First-principles data

Ga$_{2}$AlNAs$_{2}$(100) in I-4m2, thickness t = 3.7 Å; MS2; CBM depth below vacuum 4.36 eV
In$_{2}$AlPAs$_{2}$(010) in Cm, thickness t = 8.2 Å; LDA; CBM depth below vacuum 4.23 eV
cubic diamond (carbon), (111)-oriented surface, 18.5 Å film with H-terminated surfaces; PBEsol; CBM depth below vacuum 0.77 eV
stishovite (silica), (100)-oriented surface, thickness t = 16.9 Å; PBE0@PBE; CBM depth below vacuum 3.04 eV [lab value: SiO2 (phase not stated): electron affinity = 0.9 eV]
monoclinic hafnium oxide(001) in P2$_{1}$/c, thickness t = 7.8 Å; PBE (remark: doubtful: the cells may differ in a second way, such as a distortion that only some of them made, so their differences needn't come from the stated change); CBM depth below vacuum 2.78 eV [lab value: HfO2 (phase not stated): electron affinity = 2.5 eV]
beta-lutetium pyrosilicate(110), thickness t = 15.9 Å; PBE0@PBE; CBM depth below vacuum 1.75 eV
HgZnS$_{2}$(11-20) in R3m, thickness t = 7.9 Å; optB86b-vdW; CBM depth below vacuum 4.66 eV
manganese pyrovanadate (Mn$_{2}$V$_{2}$O$_{7}$) in C2/m, (110)-oriented surface, thickness t = 10.0 Å; PBEsol; CBM depth below vacuum 4.92 eV [lab value: Mn2V2O7 (phase not stated): electron affinity = 3.9 eV (intrinsically n-doped film, UPS and optical gap)]
LiAlO2 in P41212, (001) surface, 9.4 Å film; PBE; CBM depth below vacuum 2.57 eV
silicon-I(001), 5.4 Å film with H-terminated surfaces; r2SCAN; CBM depth below vacuum 3.31 eV
alpha-germanium selenide in Pnma, atomically thin sheet, thickness of 2 layers; RPBE; CBM depth below vacuum 3.57 eV [lab value: GeSe (Pnma): electron affinity = 4.27 eV (ionisation energy less the band gap)]
Zn$_{2}$CdS$_{3}$(100) in Cmc2$_{1}$, thickness t = 17.8 Å; PBEsol; CBM depth below vacuum 4.27 eV
6H-zinc sulfide(10-10) in P6$_{3}$mc, thickness t = 10.8 Å; r2SCAN; CBM depth below vacuum 3.71 eV [lab value: ZnS (phase not stated): electron affinity = 3.9 eV (300 K)]
tungsten disulfide (WS$_{2}$) in P6$_{3}$/mmc, atomically thin sheet, 1-layer-thick film; HSE06@PBE; CBM depth below vacuum 3.34 eV [lab value: WS2 (R3m): electron affinity = 3.62 eV (film, 1 layer, inverse photoemission with UPS)]
WMoSe$_{3}$Te in C2/m, atomically thin sheet, thickness of 2 layers; r²SCAN+D3(BJ); CBM depth below vacuum 3.66 eV
PbSnSeTe(11-20) in R3m, thickness t = 6.6 Å; HSE06@PBE; CBM depth below vacuum 3.84 eV
WMoS2Se2 in Cm, sheet, 5 layers; r²SCAN+D3(BJ); CBM depth below vacuum 4.17 eV
SnGeC$_{2}$, atomically thin sheet; PBE; CBM depth below vacuum 2.97 eV
PbSiGe$_{2}$(100) in Pmn2$_{1}$, thickness t = 4.2 Å; PBE; CBM depth below vacuum 3.94 eV
GaAlNAs in R3m, (11-20) surface, 7.1 Å film; PBE; CBM depth below vacuum 4.08 eV
RbNaLi$_{2}$O$_{2}$(100) in Pmn2$_{1}$, thickness t = 6.9 Å; SCAN; CBM depth below vacuum 1.24 eV
rutile GeO2 in P42/mnm, (001) surface, 4.3 Å film; revTPSS; CBM depth below vacuum 5.99 eV
Pb$_{2}$SnSe$_{3}$(100) in I4/mmm, thickness t = 8.6 Å; PBEsol; CBM depth below vacuum 3.90 eV
rock-salt LiCl in Fm-3m, (110) surface, 19.7 Å film; HSE06@PBE; CBM depth below vacuum 1.31 eV
BiSbSTe2 in R3m, sheet, 3 layers; LDA (remark: doubtful); CBM depth below vacuum 4.08 eV
GeSi3 in P2/m, (100) surface, 12.8 Å film, hydrogen-capped; PBE; CBM depth below vacuum 3.82 eV
Mg$_{2}$OsH$_{6}$(111) in Fm-3m, thickness t = 7.6 Å; HSE06@PBE; CBM depth below vacuum 1.48 eV
orthorhombic chromium vanadate(110), thickness t = 13.8 Å; PBEsol; CBM depth below vacuum 4.69 eV
zinc-blende GaSb in F-43m, (110) surface, 8.6 Å film; PBE; CBM depth below vacuum 3.77 eV [lab value: electron affinity = 4.06 eV (single crystal, (110) face, photoelectric threshold minus gap)]
SnSSe in P2/m, atomically thin sheet, thickness of 2 layers; LDA; CBM depth below vacuum 5.66 eV
alpha-magnesium hydride(100) in P4$_{2}$/mnm, thickness t = 15.6 Å; HSE06; CBM depth below vacuum 2.48 eV
CdHgSeTe in P3m1, (11-20) surface, 9.1 Å film; HSEsol; CBM depth below vacuum 4.15 eV